DFT results

optB88-vdW run on ThSi2-type yttrium disilicide (I41/amd, No. 141), (110)-plane biaxial strain: +1.5% finished: mean atomic volume = 19.9 A^3/atom [expt.: unstrained YSi2 (P6/mmm): volume = 17.53 Å³/atom (diffraction)]
r2SCAN run on Au2SnGeAs2 (P1, No. 1) finished: mean atomic volume = 23.5 A^3/atom
PET-MAD-S 1.6 (machine-learned potential) run on AlVO4 (aluminum vanadate) (C2/m, No. 12) finished: mean atomic volume = 10.6 A^3/atom
MACE-MPA-0 (machine-learned potential) run on In2SeCl4 (I4/mmm, No. 139) finished: mean atomic volume = 32.2 A^3/atom
PBEsol run on MoP (molybdenum phosphide) (P-6m2, No. 187), uniaxially strained by +0.8% along [1-100] finished: mean atomic volume = 14.2 A^3/atom [expt.: unstrained MoP (P-6m2): volume = 14.35 Å³/atom (diffraction)]
SevenNet-l3i5 (machine-learned potential) run on SrIr2P2 (P3221, No. 154) finished: mean atomic volume = 19.0 A^3/atom
vdW-DF-cx run on MgMoSe4 (C2/c) finished: mean atomic volume = 24.7 A^3/atom
PBEsol run on Be2Si2PSb3 (C2) finished: mean atomic volume = 22.0 A^3/atom
r2SCAN run on MgHg3Te4 (P-43m, No. 215) finished: mean atomic volume = 35.1 A^3/atom
PBEsol run on CdAlPSe (R3m, No. 160) finished: mean atomic volume = 23.6 A^3/atom
PBEsol run on Rb2LiTlI4 (P2/m) finished: mean atomic volume = 40.8 A^3/atom
r2SCAN+rVV10 run on ZnHgWO4 (Cc) finished: mean atomic volume = 14.6 A^3/atom
vdW-DF2 run on As2Se3 (arsenic triselenide) (P-3m1, No. 164), P = 2 GPa finished: mean atomic volume = 25.6 A^3/atom [expt.: As2Se3 (P21/c) at ambient pressure: volume = 25.93 Å³/atom (diffraction)]
rev-vdW-DF2 run on Ti2RuZn (P4/mmm, No. 123), uniaxially strained by -2% along [001] finished: mean atomic volume = 14.7 A^3/atom
LDA run on Al3NPAs (Imm2, No. 44) finished: mean atomic volume = 16.7 A^3/atom
r2SCAN run on MgB2SeS3 (Cm, No. 8), (100)-plane biaxial strain: +2.25% finished: mean atomic volume = 18.9 A^3/atom
MACE-MPA-0 (machine-learned potential) run on Hf2Ir (I4/mcm, No. 140) finished: mean atomic volume = 19.9 A^3/atom
HSE06 run on CsSbS2 (R-3m) finished: mean atomic volume = 29.0 A^3/atom [expt.: CsSbS2 (P21/c): volume = 32.64 Å³/atom (diffraction)]
PET-OMAD-S+D3(BJ) (machine-learned potential) run on Ga7Sb5As2 (R3m, No. 160) finished: mean atomic volume = 25.9 A^3/atom
PBEsol run on 211 MAX phase vanadium aluminum carbide, uniaxially strained by -2% along [11-20] finished: mean atomic volume = 11.5 A^3/atom
HSE06 run on NaLi2BrI2 (I4/mmm, No. 139) finished: mean atomic volume = 27.0 A^3/atom
MACE-MPA-0 (machine-learned potential) run on In2GeO (I-42d, No. 122) finished: mean atomic volume = 22.3 A^3/atom
PET-MAD-S 1.6 (machine-learned potential) run on CaScS2 (P4/mmm, No. 123) finished: mean atomic volume = 20.2 A^3/atom
HSE06 run on CaSiO3 (Imma) finished: mean atomic volume = 9.1 A^3/atom [expt.: CaSiO3 (P-1): volume = 13.36 Å³/atom (diffraction)]
MS0 run on La3YSc4S12 (Pm, No. 6) finished: mean atomic volume = 22.7 A^3/atom
LDA run on InAl3Sb2As2 (R3m) finished: mean atomic volume = 26.8 A^3/atom
PET-OMat-S (machine-learned potential) run on Be3CdZn2S6 (P3m1, No. 156) finished: mean atomic volume = 18.1 A^3/atom
HSE06 run on LaPd2Si (R-3m, No. 166) finished: mean atomic volume = 20.1 A^3/atom
PBEsol run on ZrMo2O8 (Pmn21), +2% uniaxial strain along [001] finished: mean atomic volume = 18.2 A^3/atom [expt.: unstrained ZrMo2O8 (Pmn21): volume = 17.87 Å³/atom (diffraction)]
rVV10 run on In2BiSbSe4Te2 (Cm, No. 8) finished: mean atomic volume = 29.9 A^3/atom
HSE06 run on Gd3ZrO (P-4m2, No. 115) finished: mean atomic volume = 23.9 A^3/atom
BEEF-vdW run on VWCuPt (Pmmm, No. 47) finished: mean atomic volume = 14.3 A^3/atom